- In4P2AsSb [P3m1]: DFT (PBEsol) c44 20.94 GPa, ν (Hill average) 0.305, estimated Vickers hardness (empirical correlation) 3.746 GPa, polycrystalline P-wave velocity 4.098 km/s, transverse elastic wave velocity in the polycrystal 2.169 km/s, Debye temperature derived from elastic moduli 237.0 K
- Al2InScN4 [No. 166], under 7.5 GPa: r2SCAN meta-GGA calculated band gap 1.92 eV
- GaAl [No. 187]: HSE06 hybrid DFT calculated band gap 0.00 eV
- Cu2Pt3W [No. 123]: EAM (force field) (remark: doubtful: it relaxed to a cell whose proportions differ from the given one's by over 8%) bulk modulus B_0 192 GPa
- Cd2Zn3S3Se2 [Imm2], +2% biaxial strain in the (010) plane: MACE-MPA-0+D3(BJ) (machine-learned potential) V/N 23.5 A^3/atom
- TlGa4AlSb6 [P3m1]: PET-OMAD-S (machine-learned potential) ΔH_f -0.06 eV per atom
- TiSiS4 [No. 141]: DFT (PBEsol) bulk modulus B_0 93 GPa
- Ga4NAs3 [No. 38]: r2SCAN meta-GGA (remark: without LO-TO splitting) top zone-centre optical mode 485 cm⁻¹
- Al3PtRu2 [No. 65], under 1.5 GPa: SCAN calculated band gap 0.00 eV
- Nb2TaLiO8 [No. 8]: r2SCAN meta-GGA static relative permittivity 27.1
- Na3TeF [No. 221]: HSE12+SOC calculated minimum direct band gap 3.520 eV
- ZnTe [P63mc], at 4 GPa: HSE06 hybrid DFT calculated minimum direct band gap 2.553 eV; vs experimental value: ZnTe (F-43m) at ambient pressure: band gap = 2.26 eV
- Nb3Mo5 [C2]: HSEsol calculated band gap 0.00 eV
- AlAgSiTe2Se2 [No. 5]: r2SCAN meta-GGA static relative permittivity 9.4
- GaCdAsS [No. 160], (0001) plane strained biaxially by +2%: PET-OMAD-S+D3(BJ) (machine-learned potential) strain energy 6.865 meV/atom, average of the two in-plane principal stresses (tension taken as positive) 2.372 GPa
- Sn2CSi5 [P-42m]: HSE06 hybrid DFT bulk modulus B_0 92 GPa